DFT results

compound; symmetry; case; functional; remark; result; experiment
ordered Hf0.5Zr0.5N; I4_1/amd; (101) surface plane, 8.1 Å thick layer; GGA-PBEsol; -; DOS near EF (about ±0.2 eV) 0.500 states/eV per atom; -
ordered In0.5Ga0.25Al0.25Sb; Pmm2; Te-on-Sb substitution (TeSb) (next to 2 Al and 2 In), 1 in every 16 substituted; GGA-PBEsol; -; computed HOMO-LUMO gap 0.000 eV; -
NiAs-type CrSb; P63/mmc; (11-20) surface, 4.0 Å film; GGA-PBE; -; surface energy γ 0.74 J m⁻²; -
MgZn2S3; R3m; (11-20) surface plane, 7.7 Å thick layer; GGA-PBEsol; -; "mean nearest-neighbour distance 2.291 Å; height difference between the highest and lowest nuclei in the film 6.294 Å; smallest interatomic separation 2.236 Å"; -
E-phase TiNiSi; -; -; GGA-PBEsol; -; "a-axis lattice constant 6.092 Å; lattice parameter b 3.627 Å; cell length c 6.952 Å; ρ 5.822 g cm⁻³; mean nearest-neighbour distance 2.375 Å; smallest interatomic separation 2.283 Å"; a = 6.139 Å (powder, Guinier X-ray diffraction, on the paper's own axes)
NaBiCl4; C2/m; 2D form, 1-layer-thick film; LDA; -; cleavage energy 0.22 J m⁻²; -
AlB2N3; Cm; (010) surface plane, 5.3 Å thick layer; GGA-PBE; -; "mean nearest-neighbour distance 1.527 Å; height difference between the highest and lowest nuclei in the film 4.042 Å; smallest interatomic separation 1.446 Å"; -
MgZrNi2In; Cmmm; -; LDA; doubtful: it includes the strain energy of another functional's geometry; heat of formation -0.30 eV atom⁻¹; -
Mo3Al; Immm; -; PET-MAD-S 1.6 (machine-learned potential); without LO-TO splitting; ω_max(Γ) 360 1/cm; -
ordered Zr0.5Ti0.5PtSe2Te2; -; 2D form; GGA-PBEsol; -; enthalpy of mixing from the two-dimensional end members TiPtSe2Te2 and ZrPtSe2Te2 of the same structure type 3.446 meV per atom; -
Cd6ZnS7; R3; neutral Cd monovacancy (VCd) (site 2 of 2), 28 atoms per supercell; r2SCAN+rVV10; doubtful: the moment doesn't fit the electron count, so bands are partly filled on this k-mesh; "total spin magnetic moment of the cell 1.25 μB; maximum local spin moment 0.160 μB"; -
ordered Zn0.5Cd0.5SnO3; R3; -; MACE-MPA-0 (machine-learned potential); -; "GH 35.54 GPa; Young's modulus E in the Hill approximation 97.65 GPa; maximum phonon frequency at Γ (simulation cell) 585.1 1/cm; mixing energy relative to CdSnO3 and ZnSnO3 in the R-3 structure 7.641 meV per atom; isotropic Poisson ratio (VRH) 0.374; longitudinal sound velocity vl (polycrystalline) 5.127 km s⁻¹"; -
rocksalt ScN; -; (110) surface plane, 6.4 Å thick layer; GGA-PBE; -; electron affinity (EA) 2.53 eV; -
ordered ZnS0.25Se0.25Te0.5; Amm2; -; GGA-PBE; -; "a-axis lattice constant 4.173 Å; lattice parameter b 8.349 Å; cell length c 11.75 Å"; -
CdSbS2Br; C2/m; Se-on-Br substitution (SeBr), doped with 16.7% selenium; HSE; -; "computed largest spacing between adjacent energy levels near the Fermi level 2.146 eV; computed HOMO-LUMO gap 0.000 eV; total spin magnetic moment of the cell 1 μB; maximum local spin moment 0.117 μB"; -
GeC5; P3m1; (11-20) surface plane, 8.3 Å thick layer; rev-vdW-DF2; doubtful: it includes the strain energy of another functional's geometry; surface energy γ 0.80 J m⁻²; -